We ran hybrid DFT (HSE06) on tetragonal Ti$_8$Ir$_3$Cu$_5$ [P4mm] and found that its theoretical band gap is 0.0 eV.
We ran DFT-PBEsol on Ta3Nb2CrC6 [P3m1] (-1.5% uniaxial strain along [1-100]) and found that its volume is 11 Å³ per atom.
We ran DD-PBE0 on tetragonal silicon(IV) sulfide [I$\bar{4}$2d] (at p = 1.5 GPa) and found that its theoretical band gap is 4.4 eV.
We ran DFT (r2SCAN) on IrGe4 [P3121] and found that its density of states within about 0.4 eV of the Fermi level is 0.206 states/eV per atom.
We ran B1WC on C6H8Al2O4 [P-1] (+2% uniaxial strain along [001]) and found that its theoretical band gap is 3.9 eV.
We ran TM on rhombohedral V$_2$CrMn$_3$ [R$\bar{3}$m] (with the lattice vectors of Mo$_2$CrMn$_3$) and found that its density of states within about 0.2 eV of the Fermi level is 1.744 states/eV per atom.
Experiment gives unstrained Zr3Au (Pm-3n) a volume of 20.64 Å³/atom (diffraction). When A15 Zr3Au [Pm-3n] (-1% biaxial strain in the (110) plane) is calculated with DFT (r2SCAN), the volume is 21 Å³ per atom.
We ran DFT (LDA) on tetragonal Sc$_2$Rh$_4$Pd$_2$B [I4/mmm] and found that its density of states within about 0.2 eV of the Fermi level is 0.873 states/eV per atom.
When monoclinic Zr$_3$Ir$_2$Si$_4$ [C2/m] is calculated with r²SCAN-L, the density of states within about 0.2 eV of the Fermi level is 0.436 states/eV per atom.
When tetragonal TaRhCo$_2$ [P4/mmm] is calculated with PET-OMat-S (machine-learned potential) (remark: without LO-TO splitting), the highest zone-center phonon is 246 cm⁻¹.
When VPt7 [Fm-3m] is calculated with DFT (r2SCAN), the volume is 15 Å³ per atom.
We ran r²SCAN+D3(BJ) on trigonal Mo$_2$S$_2$SeTe [P3m1] and found that its volume is 20 Å³ per atom.
When Sr4Ti3O10 [I4/mmm] (at 9 GPa) is calculated with DFT (r2SCAN), the change in volume is -4.817 %.
We ran rVV10 on monoclinic AlGa$_3$S$_4$Br$_4$ [Cm] (remark: without LO-TO splitting) and found that its highest zone-center phonon is 431 cm⁻¹.
We ran DFT (r2SCAN) on monoclinic TaNbAsP [Cm] and found that its volume is 17 Å³ per atom.
When rhombohedral SnGeSeTe [R3m] (+2% (10$\bar{1}$0) biaxial strain) is calculated with DFT (LDA), the energy relative to the unstrained cell is 4.844 meV/atom and the mean in-plane stress, positive in tension is 1.543 GPa.
We ran DFT (LDA) on In3GaAs3P [Cm] and found that its volume is 25 Å³ per atom.
When Ag3Ge [P63/mmc] is calculated with DFT-PBEsol, the density of states within about 0.2 eV of the Fermi level is 0.273 states/eV per atom.
When monoclinic Ca$_3$MgGe$_4$O$_{12}$ [Pm] is calculated with SevenNet-l3i5 (machine-learned potential), the volume is 11 Å³ per atom.
We ran AM05 on HfV3 [P4/nmm] and found that its volume is 15 Å³ per atom.
When cubic copper(II) aluminate (CuAl$_2$O$_4$) [Fd$\bar{3}$m] (+1% strain along the [001] axis, no transverse cell relaxation) is calculated with DFT-PBEsol, the density of states within about 0.4 eV of the Fermi level is 0.485 states/eV per atom, the spin polarisation near the Fermi level is -69.76 %, the largest spin moment on one atom is 0.633 μB, the energy relative to the unstrained cell is 0.548 meV/atom and the uniaxial stress, positive in tension is 2.364 GPa.
When Fe4Ni5 [I4/m] is calculated with DFT-PBEsol, the volume is 11 Å³ per atom.
When C5H8F4N2O [C2/c] (-0.75% biaxial strain in the (001) plane) is calculated with HSE06+D3(BJ) (remark: doubtful), the hole mass (harmonic mean over directions) is 8.755 m_e.
Experiment gives ZnS (P63mc) an electron mass of 0.28 m_e (experimental value quoted from Madelung's 1992 compilation). We ran DFT (r2SCAN) on wurtzite ZnS [P63mc] and found that its electron effective mass is 0.20 electron masses.